DFT results

Within PET-OMAD-S (machine-learned potential), wulfenite (lead molybdate) (I41/a, #88) is found to have an average volume per atom of 14.7 Å3/atom. In the lab, it shows a volume of 14.88 Å³/atom (diffraction).
Within PBEsol, the (11-20) surface of GaBNSb (P3m1) (5.2 Å film) is found to have a WF of 4.60 eV.
Within LDA, Tl2VCS (P-6m2, #187) (remark: doubtful) is found to have a net magnetization of 0.00 μ_B/atom.
Within PBE, a (001) film of MnB (about 8 Å thick, with Cr for the outermost Mn) is found to have a net magnetization of 0.62 μ_B/atom.
Within LDA, a (0001) slab of hexagonal germanium dioxide (film thickness 9.5 Å) (remark: doubtful: it includes the strain energy of another functional's geometry) is found to have a γ_surf of 0.72 J m-2.
Within vdW-DF-C09, a (100) slab of Ni2Cu5 (C2/m, #12) (film thickness 4.1 Å) is found to have a near-Fermi-level density of states (DOS, window half-width ≈ 0.2 eV) of 0.867 states/eV per atom.
Within r2SCAN, a (11-20) slab of Li2SnN2 (P-3m1, #164) (film thickness 4.9 Å) is found to have an E_vac − E_VBM of 4.42 eV.
V2RuFe (P4/mmm) was studied in PBEsol, where its enthalpy of formation equals -0.20 eV per atom.
Within r2SCAN, BaPI (Cc, #9) is found to have an average volume per atom of 36.8 Å3/atom.
A (11-20) slab of CsNaCl2 (R-3m, #166) (film thickness 11.1 Å) was studied in PBE, where its E_vac − E_VBM equals 5.60 eV.
A sheet of InGaS2 (P-3m1) (2 layers) was studied in LDA, where its electron affinity (EA) equals 4.73 eV.
A B_Si center in Sn2Ge5Si (P3m1, #156) (1 in every 4 substituted) was studied in r2SCAN, where its lattice constant a equals 4.108 Å, its lattice constant c equals 13.55 Å, its mean distance between the dopant and its 4 nearest neighbours equals 2.266 Å and its ΔV/V (per-atom volumes) equals -2.740 %.